DFT results

Within HSE06+D3(BJ), alpha-stannous oxide (P4/nmm) (-1% uniaxial strain along [110]) is found to have a volume of 16.4 Å3/atom. As measured, unstrained SnO (P4/nmm) has a volume of 17.46 Å³/atom (diffraction).
W3TaHf4Si4 (I-42m) (-0.75% biaxial strain in the (001) plane) was studied in optB88-vdW, where its calculated band-gap energy equals 0.00 eV.
Within PBEsol, VZr2B4 (Immm) (-1.2% biaxial strain in the (001) plane) is found to have a volume of 10.6 Å3/atom.
RuMo2Ti2 (I4/mmm) was studied in PET-OMat-S (machine-learned potential), where its formation energy equals -0.41 eV atom⁻¹.
Within PBEsol, NaInBr4 (I-4) (remark: doubtful) is found to have a mh* (harmonic average over directions) of 2.091 mₑ.
Within HSE06, TiSiO4 (I-4) is found to have a lattice constant a of 5.564 Å, a unit-cell edge length c of 7.870 Å, a mass density of 1.907 g cm⁻³ and a mean nearest-neighbour distance of 1.646 Å.
Within PBEsol, Pt6Ti2HfSr3 (Cmmm) is found to have an electronic density of states near the Fermi level (within about 0.4 eV) of 0.628 states/eV per atom, a G_VRH of 37.94 GPa, a Hill Young's modulus EH of 101.7 GPa, a Γ-point frequency of the computational cell's topmost phonon branch of 251.4 cm⁻¹, an energy of mixing ΔE_mix (reference states: SrHfPt2 and SrTiPt2, both in space group P4/mmm) of 5.374 meV/atom and a ν_VRH of 0.340.
MnLaSbO6 (P312) was studied in optB86b-vdW+U, where its largest atomic spin magnetic moment equals 3.004 Bohr magnetons.
Within HISS, AgPd2Lu (P4/mmm) (on the lattice of ScPd2Ag) is found to have a calculated band-gap energy of 0.00 eV.
Within PBEsol+D3, AlNaSe2 (R-3m) is found to have a calculated band-gap energy of 1.72 eV.
BaSi (Pnma) was studied in PBEsol, where its electronic density of states near the Fermi level (within about 0.4 eV) equals 0.464 states/eV per atom.
θ-tantalum mononitride was studied in vdW-DF2, where its volume equals 11.6 Å3/atom. Experiment gives it a volume of 10.78 Å³/atom (diffraction).